DFT results

rVV10 gives Heusler Ni₂HfGa a net magnetic moment μ of 0.00 Bohr magnetons per atom. DFT (LDA) predicts that thortveitite-type Mn₂P₂O₇ (remark: in its own antiferromagnetic order) has a net magnetic moment μ of 0.00 Bohr magnetons per atom. optB88-vdW predicts that C14 ScFe2 [P63/mmc] has a net magnetic moment μ of 0.84 Bohr magnetons per atom. Experimentally, it has a net moment of 0.773 μB/atom (at 4 K, from magnetisation isotherms, on a powder). rev-vdW-DF2 predicts that ScMn₂ Laves phase (remark: in its own antiferromagnetic order) has a net magnetic moment μ of 0.00 Bohr magnetons per atom. r2SCAN0 gives Nb₃Au [Pm3̄n, no. 223] a net magnetic moment μ of 0.39 Bohr magnetons per atom. hybrid DFT (HSE06) predicts that Ce₇Ni₃ [P6₃mc, no. 186] has a net magnetic moment μ of 0.88 Bohr magnetons per atom. DFT (r2SCAN) predicts that Ce₁₅B₈N₂₅ [R3̄c, no. 167] has a net magnetic moment μ of 0.19 Bohr magnetons per atom. PBE+D3 predicts that Ca₃Cr₂Si₃O₁₂ [Ia3̄d, no. 230] (remark: in its own antiferromagnetic order) has a net magnetic moment μ of 0.00 Bohr magnetons per atom. r2SCAN0 gives L12 YPd₃ a net magnetic moment μ of 0.00 Bohr magnetons per atom. BEEF-vdW predicts that o-Fe₇C₃ [Pnma, no. 62] has a net magnetic moment μ of 1.30 Bohr magnetons per atom. RPBE gives perovskite KNiF₃ [Pm3̄m, no. 221] (remark: in its own antiferromagnetic order) a net magnetic moment μ of 0.00 Bohr magnetons per atom. revPBE+D3 gives Ca₃Fe₂Si₃O₁₂ [Ia3̄d, no. 230] (remark: in its own antiferromagnetic order) a net magnetic moment μ of 0.00 Bohr magnetons per atom. BLYP predicts that rutile CrO₂ has a net magnetic moment μ of 0.67 Bohr magnetons per atom. When CrO2 (P42/mnm) is measured, the saturation moment per atom is 0.67 μB (rutile, magnetization). r2SCAN0 gives orthorhombic GdAlO₃ (remark: in its own antiferromagnetic order) a net magnetic moment μ of 0.00 Bohr magnetons per atom. MS2 predicts that spinel CuRh₂S₄ has a net magnetic moment μ of 0.00 Bohr magnetons per atom. hybrid DFT (HSE06) gives L21 Rh₂MnSn a net magnetic moment μ of 1.28 Bohr magnetons per atom. In experiments on it, the saturation moment per atom is 0.775 μB (Heusler, 5 K). PBE+D3 gives MgFe₂O₄ [Imma, no. 74] (remark: D3 may have made this false) a net magnetic moment μ of 0.01 Bohr magnetons per atom. In experiments on MgFe2O4 (spinel, Fd-3m), the saturation moment per atom is 0.157 μB (extrapolated to 0 K). HSE06+D3 gives C14 HfMn2 [P63/mmc] (remark: in its own antiferromagnetic order) a net magnetic moment μ of 0.00 Bohr magnetons per atom. LAK predicts that hcp Sc has a net magnetic moment μ of 0.67 Bohr magnetons per atom. vdW-DF3-opt2 predicts that CsCl-type TiCo has a net magnetic moment μ of 0.38 Bohr magnetons per atom. vdW-DF2 predicts that Ni2TiIn [Fm-3m] has a net magnetic moment μ of 0.00 Bohr magnetons per atom. DFT-PBEsol predicts that EuCdGeSe₄ [Ama2, no. 40] (remark: in its own antiferromagnetic order) has a net magnetic moment μ of 0.00 Bohr magnetons per atom. optB86b-vdW gives CuHg(SeO3)2 [P21/c] (remark: in its own antiferromagnetic order) a net magnetic moment μ of 0.00 Bohr magnetons per atom. rev-vdW-DF2 predicts that spinel CoCr2O4 [Fd-3m] has a net magnetic moment μ of 0.00 Bohr magnetons per atom. As measured, it has a saturation moment per atom of 0.0257 μB (spinel). DFT (LDA) gives CrAs [Pnma, no. 62] (remark: in its own antiferromagnetic order) a net magnetic moment μ of 0.00 Bohr magnetons per atom. In the lab, CrAs (zincblende, F-43m) shows a saturation moment per atom of 1.5 μB (film, 300 K, epitaxial on GaAs(001), field in plane, SQUID magnetometry). DFT (LDA) predicts that BaFeF4 [Cmc21] (remark: in its own antiferromagnetic order) has a net magnetic moment μ of 0.00 Bohr magnetons per atom. r2SCAN+D3 gives FeSi-type MnSi a net magnetic moment μ of 1.00 Bohr magnetons per atom. When it is measured, the saturation moment per atom is 0.2 μB (cubic B20, single crystal, SQUID magnetometry). hybrid DFT (HSE06) predicts that hcp Tb (remark: 4f moments left out) has a net magnetic moment μ of 0.67 Bohr magnetons per atom. In the lab, it shows a saturation moment per atom of 9.25 μB. BEEF-vdW gives NbMn₂ Laves phase (remark: in its own antiferromagnetic order) a net magnetic moment μ of 0.00 Bohr magnetons per atom. optB86b-vdW predicts that Co₂Al₅ [P6₃/mmc, no. 194] has a net magnetic moment μ of 0.00 Bohr magnetons per atom. SCAN predicts that Heusler Rh2MnGe [Fm-3m] has a net magnetic moment μ of 1.25 Bohr magnetons per atom. Experimentally, it has a saturation moment per atom of 1.07 μB (L21, spontaneous magnetisation at 4.2 or 5 K). hybrid DFT (HSE06) gives inverse spinel CuFe₂O₄ [Imma, no. 74] a net magnetic moment μ of 0.14 Bohr magnetons per atom. As measured, CuFe2O4 (spinel, Fd-3m) has a saturation moment per atom of 0.186 μB (0 K).